We ran SevenNet-0 (machine-learned potential) on NaNCO [R3m, no. 160] ((0001)-plane biaxial strain: -1.2%) and found that its atomic volume is 14 Å³ per atom. In experiments on unstrained NaNCO (R3m), the volume is 13.93 Å³/atom (diffraction).

We ran hybrid DFT (HSE06) on orthorhombic MgSiN2 [Pna21] (at 6 GPa) and found that its atomic volume is 10 Å³ per atom.

We ran DFT (r2SCAN) on CrCs2Br6 [Fm-3m, no. 225] (+1% uniaxial strain parallel to [110]) and found that its calculated energy band gap is 0.0 eV.

We ran MACE-MPA-0 (machine-learned potential) on TiVCo4 [F-43m] and found that its atomic volume is 12 Å³ per atom.